Computed values

According to GGA-PBE, lead(II) bromide (Fm-3m) has a mean atomic volume of 34.1 Å3/atom. Experimentally, PbBr2 (Pnma) has a volume of 30.34 Å³/atom (diffraction). According to GGA-PBEsol, omega-titanium has a mean atomic volume of 16.5 Å3/atom. When Ti (P63/mmc) is measured, the volume is 17.66 Å³/atom (diffraction). At the PET-OMAD-S (machine-learned potential) level, Al3AsSb2 (P3m1) (uniaxial strain ε = +3% along [0001]) shows a mean atomic volume of 27.4 Å3/atom. At the DFT-LDA level, ZnCu (R-3m) shows a mean atomic volume of 11.8 Å3/atom. In experiments on ZnCu (Pm-3m), the volume is 12.77 Å³/atom (diffraction).